First-principles data

crystal & space group & system & experiment & functional & remark & result \\
\hline
tetragonal LuAlN$_2$ & #141 & - & - & LAK & doubtful & conduction-band effective mass 0.35 m0 \\
rhombohedral PtAu & #166 & biaxial ε$_∥$ = -1.6%, (0001) plane & - & PBEsol & - & (0001) out-of-plane strain 2.024 % \\
tetragonal Ti$_2$TaNbRu$_4$ & #123 & biaxial ε$_∥$ = +1%, (001) plane & - & PBEsol & - & strain energy E$_s$ 3.037 meV per atom; mean biaxial stress (tension positive) 2.981 GPa \\
orthorhombic Ti$_2$SiGe & #51 & biaxial ε$_∥$ = -1%, (010) plane & - & SCAN & - & calculated electronic band gap 0.0 eV \\
CuAu-I GaAlAs$_2$ & - & - & - & PBE & - & calculated electronic band gap 1.1 eV \\
tetragonal lutetium orthoniobate & #115 & P = 12 GPa & - & PBEsol & - & hole effective mass m$_h$* harmonically averaged over directions 1.403 m0 \\
orthorhombic Ba$_2$ScTaO$_6$ & #25 & +1.5% [100] uniaxial strain & - & MACE-MPA-0 (machine-learned potential) & - & average volume per atom 15 Å3/atom \\
rhombohedral bismuth iron oxide & #161 & alternating spin-up and spin-down (0001) planes & - & PBE & doubtful: it includes the strain energy of another functional's geometry & ΔE relative to the FM-initialized calculation -389.2 meV per Fe atom \\
tetragonal PtH$_4$ & #109 & biaxial ε$_∥$ = -2%, (001) plane & - & PET-OMAD-S (machine-learned potential) & without LO-TO splitting & maximum zone-center phonon frequency (no LO-TO splitting) 2253 1/cm \\
trigonal HfGe$_2$SiO$_8$ & #143 & +2.4% biaxial strain in (0001), no Poisson relaxation & - & PBE & - & strain energy E$_s$ 2.531 meV per atom; mean biaxial stress (tension positive) 1.077 GPa \\
orthorhombic WMo$_3$S$_8$ & #25 & +2% biaxial strain in (010), no Poisson relaxation & - & GFN1-xTB (tight binding) & doubtful: it relaxed to a cell whose proportions differ from the given one's by over 8% & strain energy E$_s$ 8.619 meV per atom; mean biaxial stress (tension positive) 3.785 GPa \\
monoclinic Zn$_2$Al$_5$ & #12 & biaxial ε$_∥$ = -1.5%, (001) plane & - & PBE & - & average volume per atom 16 Å3/atom \\
hexagonal Ni$_3$Co$_3$Al$_2$ & #187 & using the Ir$_3$Co$_3$Al$_2$ cell parameters & - & revPBE & - & net spin moment 0.6 μB per atom \\
trigonal Ta$_4$RuS$_8$ & #164 & - & - & PBE+D3(BJ) & - & formation enthalpy -1.0 eV per atom \\
laitakarite (Bi$_4$Se$_3$) & - & biaxial ε$_∥$ = +3%, (11-20) plane & unstrained Bi4Se3 (laitakarite type, R-3m): a = 4.27, c = 39.97 Å & PBE+D3(BJ) & - & cell length c 40.70 Å; mass density 8.228 g/cm3; nearest-neighbor distance averaged over all atoms 2.964 Å; shortest Se nearest-neighbour distance 2.896 Å; longest Se–neighbour distance in the first coordination sphere 3.126 Å; (11-20) out-of-plane strain -2.143 % \\
RuSnBa2O6 & Fm-3m, #225 & - & - & PBEsol & - & formation enthalpy -2.0 eV per atom \\
trigonal GaAlP$_2$ & #156 & -1% [1-100] uniaxial strain & - & r2SCAN & - & strain energy E$_s$ 0.921 meV per atom; uniaxial stress (+ tensile, − compressive) -1.440 GPa \\
rhombohedral zinc silicon nitride & #160 & biaxial ε$_∥$ = -1.6%, (0001) plane & - & PBE & - & strain energy E$_s$ 7.366 meV per atom; mean biaxial stress (tension positive) -6.503 GPa \\
Ti2NbN3 & Immm & - & - & MACE-MPA-0 (machine-learned potential) & - & isotropic shear modulus μ (Hill approximation) 128.8 GPa; Young's modulus E in the Hill approximation 333.0 GPa; ν$_H$ 0.293; polycrystalline longitudinal sound velocity 8.288 km s⁻¹; speed of sound (shear waves, polycrystal) 4.486 km s⁻¹; Debye temperature from elastic constants 692.4 K \\
Hf2CN & R-3m & - & - & PBEsol & - & average volume per atom 12 Å3/atom \\
zirconium disulphide & - & nanosheet, uniaxial strain of +1.2% in the sheet plane, transverse to the shortest primitive vector & - & GFN1-xTB (tight binding) & - & lowest optical phonon frequency at Γ (imaginary shown as negative) 156.6 1/cm \\
rhombohedral Ca$_3$YFeO$_6$ & #167 & - & - & PBE+U & - & unit-cell parameter a 9.429 Å; cell length c 11.20 Å \\
tetragonal Pb$_2$SeTe & #123 & +1.5% [110] uniaxial strain, lateral dimensions fixed & unstrained PbSe0.5Te0.5 (alloy, Fm-3m): band gap = 0.3 eV (300 K, optical gap) & PBE & - & calculated minimum vertical band gap 0.290 eV \\
GeHf2O6 & C2 & - & - & MACE-MPA-0+D3(BJ) (machine-learned potential) & - & bulk elastic modulus 51 GPa \\
tetragonal CdSnO$_2$ & #129 & P = 1 GPa & - & r2SCAN+D3(BJ) & - & volumetric change -2.358 % \\
wurtzite cadmium monosulfide & - & P = 1 GPa & CdS (P63mc) at ambient pressure: volume = 25.12 Å³/atom (diffraction) & PBEsol & - & average volume per atom 24 Å3/atom \\
orthorhombic Mg$_2$Cd$_4$SeTe$_5$ & #25 & - & - & PBE0@PBE & - & calculated minimum vertical band gap 2.586 eV \\
FeB-type hafnium monosilicide & - & +2% [100] uniaxial strain & - & PBEsol & - & DOS within ~0.2 eV of E$_F$ 0.236 states/eV per atom; strain energy E$_s$ 3.697 meV per atom; uniaxial stress (+ tensile, − compressive) 3.573 GPa \\
LiZn3B & P6/mmm & at 6 GPa & - & PBEsol & doubtful & DOS within ~0.2 eV of E$_F$ 0.236 states/eV per atom \\
SiSn & C222 & - & - & LDA & - & average volume per atom 21 Å3/atom \\
monoclinic TiSi$_2$O$_6$ & #5 & biaxial ε$_∥$ = -1%, (001) plane & - & PBE & - & average volume per atom 15 Å3/atom \\
rhombohedral Li$_2$ZrWO$_6$ & #146 & - & - & HSE06@PBE & - & calculated minimum vertical band gap 5.106 eV \\